InAlP2 in R3m by GW (G0W0 from HSE06) => calculated smallest direct gap 2.499 eV [expt.: In0.5Al0.5P (zincblende random alloy, F-43m): smallest direct gap 2.6 eV (film, low-temperature optical absorption)]
Sn6STe5 in P-3m1 by r2SCAN (remark: without LO-TO splitting) => highest zone-center phonon frequency 181 cm⁻¹
InGa2Al3As4Sb2 in Cm, +1.5% uniaxial strain along [100] by r2SCAN => volume 26.0 Å³ per atom
ScTiFe2Re2 in Imm2 by HSE06 (remark: doubtful: it includes the strain energy of another functional's geometry) => energy of mixing from ScTiFe4 and ScTiRe4 in the F-43m structure 34.00 meV/atom
Ag3PdAuSn in P1 by PBEsol => volume 17.1 Å³ per atom
La2PtCuGe2 in P-6m2 by HSE06 => volume 22.8 Å³ per atom
Al4N3P in P-43m, +1.5% biaxial strain in the (001) plane by r2SCAN => energy relative to the unstrained cell 4.045 meV/atom, mean in-plane stress, positive in tension 3.464 GPa
RhZr2 in I4/mcm by LDA => density of states within about 0.4 eV of the Fermi level 1.255 states/eV per atom